Calculated properties

Within LDA, MoSSe in Cm (+1.5% biaxial strain in the (100) plane) is found to have a theoretical band-gap energy of 0.69 eV. When MoSSe (P3m1) is measured, the band gap is 1.96 eV (film, 1 layer, 13 K, scanning tunnelling spectroscopy).

Mg2Zn2STe3 in Pmm2, no. 25 (uniaxially strained by +3% along [100], zero transverse strain) was studied in HSE06, where its theoretical band-gap energy equals 2.08 eV.